Computed values

Within GLLB-SC, a 2D form of Hf2ZrS6 (biaxial strain ε_∥ = -0.75%) (remark: doubtful) is found to have a mean electron mass of 0.46 electron masses.

Measurements on HfN (Fm-3m) find a shear modulus of 174 GPa (rock salt), a Young's modulus of 411 GPa (rock salt), a C11 of 679 GPa (295 K, neutron scattering), a C12 of 119 GPa (295 K, neutron scattering), a C44 of 150 GPa (295 K, neutron scattering) and a Poisson's ratio of 0.25 (cubic). Within MACE-MPA-0 (machine-learned potential), rocksalt HfN (No. 225) is found to have a shear modulus (Hill average) of 128.6 GPa, a Young's modulus (Hill average) of 335.1 GPa, an elastic constant C11 of 505.8 GPa, an elastic constant C12 of 172.2 GPa, an elastic constant C44 of 107.9 GPa and a Poisson's ratio (Hill average) of 0.303.

Within optB88-vdW, 1T-TaSe2 (under biaxial strain of -1% in the (0001) plane) is found to have a lowest optical phonon at the zone centre (negative if imaginary) of 136.5 cm⁻¹.

Within revPBE, Mn2ZrTiO6 (No. 146) (under biaxial strain of -1.5% in the (0001) plane) is found to have a largest spin moment on one atom of 4.178 μB.

CsKO (No. 216) (under biaxial strain of +1.6% in the (111) plane) was studied in DFT (LDA), where its lowest optical phonon at the zone centre (negative if imaginary) equals 130.0 cm⁻¹ and its mean electronic relative permittivity equals 4.064.

ordered Zr0.5Ti0.5Se2 (No. 10) (under biaxial strain of -0.75% in the (100) plane) was studied in DFT (PBEsol) (remark: doubtful), where its density of states within about 0.2 eV of the Fermi level equals 0.179 states/eV per atom.

CuAl3 (C2/m) (+2.4% uniaxial strain along [100]) was studied in EAM (force field) (remark: without LO-TO splitting), where its top optical phonon equals 446 cm⁻¹.

In the lab, SnSb (phase not stated) shows a band gap of 0 eV (a metal, no gap). Within PBEsol+D3(BJ)+SOC, SnSb (No. 191) is found to have a computed band gap of 0.00 eV.

Within DFT (PBE), La2CoNi (R3m) (at 2 GPa) is found to have a volume of 24.6 Å³ per atom.

MgGeSSe (R3m) was studied in DFT (PBEsol), where its volume equals 20.5 Å³ per atom.

Within MACE-MPA-0 (machine-learned potential), SnO (No. 64) (input geometry: Cmc2_1, No. 36) (remark: doubtful: it includes the strain energy of another functional's geometry) is found to have an energy relative to the Cmce (form 1) structure of -0.050 meV/atom.

Within mBJ, GeHfO4 (No. 65) is found to have a hole mass (harmonic mean over directions) of 2.071 m_e.

Within DFT (PBEsol), VWO5 (I4mm) is found to have a net moment of 0.00 μB per atom.

BaSrHf2O6 (No. 225) (under biaxial strain of +1.6% in the (110) plane) was studied in DFT (LDA), where its computed smallest direct gap equals 3.392 eV.

Within PW91, Rb4PCl (No. 187) (at a pressure of 0.5 GPa) (remark: doubtful: the gap is so narrow that the bands may be crossed or inverted) is found to have a computed smallest direct gap of 0.351 eV.

In5GaN6 (No. 8) was studied in DFT (PBE), where its volume equals 15.3 Å³ per atom.

In experiments on SrTiO3 (Pm-3m) at ambient pressure, the volume is 11.91 Å³/atom (diffraction). Within PET-OMAD-S (machine-learned potential), cubic SrTiO3 (at a pressure of 10 GPa) is found to have a volume of 11.2 Å³ per atom.

Experiment gives Pd (Fm-3m) a C44 of 71.73 GPa (single crystal, 300 K), a Poisson's ratio of 0.39 (fcc, 298 K, annealed), a longitudinal speed of sound of 4.68 km/s, a transverse speed of sound of 1.958 km/s (298 K, quasi-isotropic) and a Debye temperature of 274 K (low-temperature value). face-centered cubic Pd was studied in SCAN, where its elastic constant C44 equals 65.60 GPa, its Poisson's ratio (Hill average) equals 0.397, its longitudinal speed of sound in a polycrystal equals 4.591 km/s, its transverse speed of sound in a polycrystal equals 1.897 km/s and its elastic Debye temperature equals 260.0 K.

WNb3 (No. 10) was studied in DFT (PBEsol), where its density equals 11.37 g/cm³, its mean distance to the nearest neighbour equals 2.775 Å, its lattice constant a equals 2.782 Å, its lattice constant b equals 4.586 Å, its lattice constant c equals 5.378 Å and its β of the conventional cell equals 99.93 °.

In3AlN4 (Pm) (+2% uniaxial strain along [100]) was studied in DFT (PBEsol) (remark: doubtful: the gap is so narrow that the bands may be inverted), where its mean electron mass equals 0.05 electron masses.

PbTiO3 (No. 221) (at a pressure of 8 GPa) was studied in PET-OMAD-S (machine-learned potential), where its lowest optical phonon at the zone centre (negative if imaginary) equals -103.0 cm⁻¹.

Experiment gives NiCl2 (R-3m) at ambient pressure a volume of 20.31 Å³/atom (diffraction). Within rev-vdW-DF2, NiCl2 (No. 164) (at a pressure of 3 GPa) is found to have a volume of 17.9 Å³ per atom.

NiMn (No. 123) was studied in DFT (r2SCAN) (remark: doubtful), where its density of states within about 0.4 eV of the Fermi level equals 0.666 states/eV per atom.

CoPtNi2 (R-3m) was studied in EAM (force field), where its volume equals 11.9 Å³ per atom.

Within DFT (PBE), CaTaTe3 (P63/mmc) is found to have a density of states within about 0.2 eV of the Fermi level of 0.486 states/eV per atom.

Hf3ZrS8 (Pmm2) was studied in DFT (PBEsol), where its energy of formation equals -1.38 eV per atom.

Within DFT (PBEsol), Hg2AsBr (No. 156) is found to have an energy of formation of -0.15 eV per atom.

BaNb3O6 (No. 160) was studied in DFT (PBEsol), where its density of states within about 0.2 eV of the Fermi level equals 0.347 states/eV per atom.

Within PBE+D3(BJ), WReS2Te2 (No. 6) is found to have a computed band gap of 0.00 eV.

In the lab, ZrN (Fm-3m) shows a shear modulus of 157 GPa (cubic rocksalt), a Young's modulus of 495 GPa (fcc), a C11 of 471 GPa (295 K, neutron scattering), a C12 of 88 GPa (295 K, neutron scattering), a C44 of 138 GPa (rock salt) and a Poisson's ratio of 0.25. rocksalt ZrN was studied in MACE-MPA-0 (machine-learned potential), where its shear modulus (Hill average) equals 127.1 GPa, its Young's modulus (Hill average) equals 326.0 GPa, its elastic constant C11 equals 482.7 GPa, its elastic constant C12 equals 133.6 GPa, its elastic constant C44 equals 102.5 GPa and its Poisson's ratio (Hill average) equals 0.283.

Within EAM (force field), ordered W0.125Mo0.875 (No. 10) (under biaxial strain of +0.8% in the (100) plane) is found to have a volume of 15.8 Å³ per atom.

Experiment gives unstrained ZrS (P4/nmm) a volume of 19.88 Å³/atom (diffraction). Within DFT (LDA), ZrS (P4/nmm) (+1% biaxial strain in the (100) plane) is found to have a volume of 17.0 Å³ per atom.